Computed values

- Mg4Ir6PtAs6 (space group Im-3m), (211) surface plane: r²SCAN work function 4.15 eV
- Zr11C8 (space group P2/m): r²SCAN E_form -0.80 eV atom⁻¹
- BaLa2O4 (space group P21/m), (20-3) surface plane: r²SCAN surface energy per unit area 0.49 J/m2
- Th3HfO8 (space group P21/c): HSE06 calculated bandgap energy 6.10 eV
- Ba3Lu4O9 (space group R32), (01-12) surface plane: r²SCAN (remark: perhaps lowered by a distortion) surface energy per unit area 0.93 J/m2
- AuSi7(P2O7)8 (space group P-1): HSE06 E_form -2.29 eV atom⁻¹
- Mg14Ge17N32 (space group P1): r²SCAN volume 11.9 A^3/atom
- La23TcO25(O2)11F (space group Pm): r²SCAN ρ_calc 6.08 g cm⁻³, cohesive energy per atom 6.26 eV atom⁻¹
- CsAlSi (space group P4/nmm): r²SCAN volume 29.2 A^3/atom
- luzonite Ga0.75Al0.25As: r²SCAN E_form -0.49 eV atom⁻¹
- Fe8Al2Si (space group C2/m): r²SCAN ρ_calc 6.66 g cm⁻³, decomposition energy (negative if stable) 41 meV/atom, cohesive energy per atom 4.64 eV atom⁻¹, density of states at the Fermi energy 0.58 per eV per atom
- SnSiI8 (space group P213), (110) surface: r2SCAN+rVV10 surface energy per unit area 0.13 J/m2
- Y2CBr2 (space group R-3m), interstitial H: a hydrogen-like model (on r2SCAN+rVV10's band mass) (remark: a hydrogen-like estimate) donor ionisation energy (EC − ED) 0.02 eV, ionisation energy of the defect's deepest level with respect to the closer band edge 0.02 eV
- TaS (space group P4/nmm): r2SCAN+rVV10 ρ_calc 11.44 g cm⁻³, cohesive energy per atom 6.46 eV atom⁻¹, density of states at the Fermi energy 0.586 per eV per atom [expt.: TaS (phase not stated): density = 9.2 g/cm³]
- ordered Cs0.5Na0.5Si (space group I41/acd): HSE06 calculated lowest direct bandgap 1.64 eV, calculated E_gap with SO coupling 1.47 eV
- Ba4Mg(CN2)4F2 (space group P21/c): an estimate of Ce³⁺'s light (PBEsol ΔSCF and a learned potential's force constants, scaled to measurement) estimated photon energy of 5d → 4f emission from trivalent cerium 3.47 eV
- MoIrB (space group P63mc): r²SCAN volume 12.2 A^3/atom
- YMgScO4 (space group Pnma): r²SCAN B0 164 GPa
- K4PtSn9 (space group I4mm): r2SCAN+rVV10 ρ_calc 4.56 g cm⁻³, decomposition energy (negative if stable) 45 meV/atom, cohesive energy per atom 3.21 eV atom⁻¹
- Na2Mo3Se4 (space group P-1): r²SCAN E_form -0.79 eV atom⁻¹
- Ba3O2(O2) (space group Cmcm): r²SCAN magnetization M 0.00 μB per atom
- Ga2ZrSe2S2 (space group R3m): the study of doping limits (r2SCAN+rVV10, against HSE06's band edges) n-type doping limit below the conduction band minimum -1.13 eV
- Sm2Ni2In (space group Cmmm): r²SCAN B0 78 GPa
- Cu2MgBeAl2Te4Se2 (space group P2): HSE06 calculated lowest direct bandgap 2.01 eV, ρ_calc 4.79 g cm⁻³, decomposition energy (negative if stable) 55 meV/atom
- Li3In3SiTe4Se4 (space group Pc), (10-1) surface plane: r2SCAN+rVV10 surface energy per unit area 0.43 J/m2
- Hf3N4 (space group R-3m): r²SCAN ρ_calc 10.39 g cm⁻³, cohesive energy per atom 7.27 eV atom⁻¹ [expt.: Hf3N4 (cubic (c-Hf3N4), I-43d): density = 13.06 g/cm³]
- Lu2RuAl (space group P4/mmm), (103) surface plane: r²SCAN surface energy per unit area 1.59 J/m2
- YMoSbO6 (space group P-421m), neutral molybdenum vacancy: r2SCAN+U+rVV10 change in total supercell magnetisation on introducing a vacancy 0.00 Bohr magnetons
- LuHf2O5I (space group P21/c): r²SCAN E_form -3.48 eV atom⁻¹
- SrAs2O6 (space group P-31m), interstitial helium atom: r²SCAN binding energy Eb of one inserted He atom -0.55 eV, relaxation volume Ω_rel of an interstitial helium atom 3.3 Å3, change in total magnetic moment of the cell on adding one He atom 0.00 Bohr magnetons
- SrLaAlTiO6 (space group F-43m): r²SCAN E_form -3.54 eV atom⁻¹
- Ni3P2 (space group I4/mmm): r²SCAN volume 13.2 A^3/atom